ScTaO4 (Pc), at 6 GPa by GGA-PBEsol -> cell length a 4.937 Å, b 5.066 Å, length of lattice vector c 5.040 Å, D_calc 7.726 g/cm3, nearest-neighbor distance averaged over all atoms 1.991 Å, shortest Sc–X distance (X in the first shell) 2.035 Å
Ti₂CN (R3̄m, #166), -3% equibiaxial strain in (0001) by GGA-PBE -> cell length a 2.944 Å, length of lattice vector c 30.28 Å, D_calc 5.337 g/cm3, nearest-neighbor distance averaged over all atoms 2.104 Å, shortest N–X distance (X in the first shell) 2.102 Å, distance from N to its farthest first-shell neighbor 2.135 Å
NaLiNb₂O₆ (R3, #146) by GGA-PBE -> cell length a 5.323 Å, length of lattice vector c 15.10 Å, D_calc 4.191 g/cm3, nearest-neighbor distance averaged over all atoms 1.972 Å, shortest Nb–X distance (X in the first shell) 1.888 Å, distance from Nb to its farthest first-shell neighbor 2.138 Å
BiSbTe₃ (R3m, #160) by PBE+D3(BJ) -> cell length a 4.330 Å, length of lattice vector c 29.91 Å, D_calc 7.321 g/cm3, nearest-neighbor distance averaged over all atoms 3.063 Å, shortest Bi–X distance (X in the first shell) 3.064 Å, distance from Bi to its farthest first-shell neighbor 3.229 Å
ZrGeSi4N8 (Pm) by GGA-PBEsol -> cell length a 7.859 Å, b 3.010 Å, length of lattice vector c 7.887 Å, D_calc 3.909 g/cm3, nearest-neighbor distance averaged over all atoms 1.762 Å, lattice parameter β (conventional cell) 117.9 degrees
PbSiGe₂ (P3m1, #156), +1% equibiaxial strain in (0001) by GGA-PBEsol -> cell length a 4.182 Å, length of lattice vector c 13.88 Å, D_calc 6.012 g/cm3, nearest-neighbor distance averaged over all atoms 2.507 Å, shortest Si–X distance (X in the first shell) 2.400 Å, distance from Si to its farthest first-shell neighbor 2.681 Å
Ag₂PdO₂ (Immm, #71), +3.6% equibiaxial strain in (001) by GGA-PBE -> cell length a 3.154 Å, b 4.730 Å, length of lattice vector c 9.790 Å, D_calc 8.053 g/cm3, nearest-neighbor distance averaged over all atoms 2.191 Å, shortest Pd–X distance (X in the first shell) 2.075 Å; vs experiment: Ag2PdO2 (Immm): a = 3.008 Å (X-ray powder diffraction, on the paper's own axes)
gamma TiAl by GGA-PBEsol -> cell length a 2.796 Å, length of lattice vector c 4.029 Å, D_calc 3.945 g/cm3, nearest-neighbor distance averaged over all atoms 2.796 Å; vs experiment: TiAl (tetragonal P4/mmm): a = 2.831, c = 4.067 Å (phase in multiphase Ta-doped Ti-Al alloy, XRD Rietveld refinement); TiAl (γ, L1_0, P4/mmm): density 3.837 g/cm³